First-principles data

Crystal, Space group, Case, Theory, Remark, Result, lab value
AlIn, Pm-3m, -, r²SCAN, -, DOS within ~0.2 eV of E_F 0.435 states/eV per atom; average Fermi velocity 15.33 10⁵ m/s, -
InSb3Te6, -, "two-dimensional structure, in the BiSb3Te6 lattice", HSE, -, computed energy gap 0.68 eV, -
CuGaO2, Cmc21, "+1.6% strain along the [001] axis, no transverse cell relaxation", DFT-LDA, doubtful, DOS within ~0.2 eV of E_F 0.189 states/eV per atom, -
W3Re, R-3m, -, PET-OMat-S (machine-learned potential), -, mean atomic volume 15.9 A^3/atom, -
AgSbSe2, P4/mmm, "+1.5% strain along the [110] axis, no transverse cell relaxation", DFT-LDA, -, computed energy gap 0.00 eV, unstrained AgSbSe2 (Fm-3m): band gap = 0.58 eV (298 K)
Ga3As2N, Cc, in the Ga3P2N lattice, GGA-PBEsol, -, direction-averaged hole mass m_h (harmonic mean) 0.417 mₑ, -
Ga3AlO6, R3, (0001) plane strained biaxially by +1%, DFT-LDA, -, direction-averaged hole mass m_h (harmonic mean) 1.507 mₑ; E_strained − E_unstrained 2.901 meV atom⁻¹; half-trace of the in-plane stress tensor (compression negative) 4.962 GPa, -
Ru2IrCo, P3m1, (0001) plane strained biaxially by -1%, GGA-PBE, -, net magnetic moment μ 0.40 μB/atom, -
VMo3S6Se2, Pm, on the lattice of TaMo3S6Se2, PBE+D3(BJ), -, computed energy gap 0.00 eV, -
CdZnSSe, P3m1, +1% biaxial strain in the (0001) plane, GGA-PBEsol, -, computed smallest valence-to-conduction band gap at the same k-point 0.960 eV, "Cd0.5Zn0.5S0.5Se0.5 (wurtzite, P63mc): band gap = 2.43 eV (film, 300 K, optical transmission)"
Mg4SeTe3, P3m1, -, GGA-PBEsol, -, direction-averaged hole mass m_h (harmonic mean) 0.498 mₑ, -
cubic double perovskite Cs2InSbBr6, -, (111) plane strained biaxially by -2%, r²SCAN, -, E_strained − E_unstrained 1.924 meV atom⁻¹; half-trace of the in-plane stress tensor (compression negative) -0.393 GPa, -
rocksalt MgO, -, pressurized to 1.5 GPa, PBE0@PBE, -, computed energy gap 7.41 eV, "MgO (magnesia, Fm-3m) at ambient pressure: band gap = 7.8 eV"
Fe, I4/mmm, +2.4% strain applied along the [001] axis, r²SCAN, -, DOS within ~0.4 eV of E_F 1.085 states/eV per atom; maximum zone-centre phonon frequency ω_max of the modelled cell 295.0 cm⁻¹; maximum spin magnetic moment on a single atom 2.550 Bohr magnetons; E_strained − E_unstrained 4.014 meV atom⁻¹; axial stress under uniaxial loading (tensile positive) 5.038 GPa, "unstrained Fe (γ, Fm-3m): ordered moment = 0.7 μB (for Fe, neutron diffraction)"
rutile TiO2, P42/mnm, +2% uniaxial strain along [100], GFN1-xTB (tight binding), -, E_strained − E_unstrained 1.573 meV atom⁻¹; axial stress under uniaxial loading (tensile positive) 2.760 GPa, -
ScTaO4, Cmmm, -, GGA-PBE, -, direction-averaged hole mass m_h (harmonic mean) 2.233 mₑ; shear modulus (VRH average) 93.19 GPa; VRH-averaged elastic modulus E 239.8 GPa; Poisson's ratio (Voigt–Reuss–Hill average) 0.287; longitudinal acoustic velocity (polycrystalline average) 6.882 km/s, -
ScInN2, R-3m, pressurized to 8 GPa, PBE0, -, computed smallest valence-to-conduction band gap at the same k-point 4.818 eV, -
Sn2GeSiO8, Imm2, (001) plane strained biaxially by -1.2%, GGA-PBE, -, lattice parameter a 6.445 Å; b lattice parameter 6.479 Å; c lattice constant 6.087 Å; density 6.090 g cm⁻³; ⟨d_NN⟩ 1.875 Å; distance from silicon to the closest atom in its first coordination shell 1.773 Å, -
Pt2In3Ga, P-4m2, -, DFT-LDA, -, mean atomic volume 20.1 A^3/atom, -
In9Ga3Se6TeS5, P31m, "ε_biax = -3% in the (0001) plane, all other strains zero", r²SCAN+rVV10, -, computed energy gap 1.46 eV, -
TeMoO6, P21/m, -, rev-vdW-DF2, -, heat of formation -1.34 eV per atom, -
SnGeSiO6, P2, -, GGA-PBE, -, lattice parameter a 5.420 Å; b lattice parameter 6.054 Å; c lattice constant 5.548 Å; density 3.271 g cm⁻³; ⟨d_NN⟩ 1.712 Å; conventional-cell β 118.4 °, -
In3AlSb2P2, Amm2, in the In3AlAs2P2 lattice, GGA-PBE, -, ⟨d_NN⟩ 2.497 Å; average nearest-neighbor distance at the 4-coordinate Sb site 2.678 Å, -
Sc3AlN4, Cm, -, optB88-vdW, -, average electron effective mass 0.48 mₑ, -
CuPt-ordered InGaSb2, -, -, DFT-LDA, -, mean atomic volume 30.8 A^3/atom, -
Ag3AsO3, R3c, -2% biaxial strain in the (0001) plane, GGA-PBEsol, -, direction-averaged hole mass m_h (harmonic mean) 1.161 mₑ; E_strained − E_unstrained 3.864 meV atom⁻¹; half-trace of the in-plane stress tensor (compression negative) -2.110 GPa, -
Pb3CdSSe3, R3m, -, PET-OMAD-S (machine-learned potential), -, lowest zone-centre optic mode frequency (negative when imaginary) 38.71 cm⁻¹, -
LuH3O3, P63, "ε_biax = +3% in the (11-20) plane, all other strains zero", PET-MAD-S 1.6 (machine-learned potential), -, E_strained − E_unstrained 9.883 meV atom⁻¹; half-trace of the in-plane stress tensor (compression negative) 6.015 GPa, -
ZrHfC2, R-3m, -, PET-OMAD-S (machine-learned potential), -, lowest zone-centre optic mode frequency (negative when imaginary) 151.3 cm⁻¹, -
TaWS4, P-6m2, (0001) plane strained biaxially by -1.5%, PBE+D3(BJ), -, out-of-plane strain normal to (0001) 0.348 %, -
Zr2GeSiO8, I-4, (100) plane strained biaxially by -1%, GGA-PBE, doubtful, average electron effective mass 1.60 mₑ, -
BaGa2H2, P-3m1, +3% strain applied along the [0001] axis, r²SCAN, -, DOS within ~0.2 eV of E_F 0.053 states/eV per atom; E_strained − E_unstrained 2.678 meV atom⁻¹; axial stress under uniaxial loading (tensile positive) 1.770 GPa, -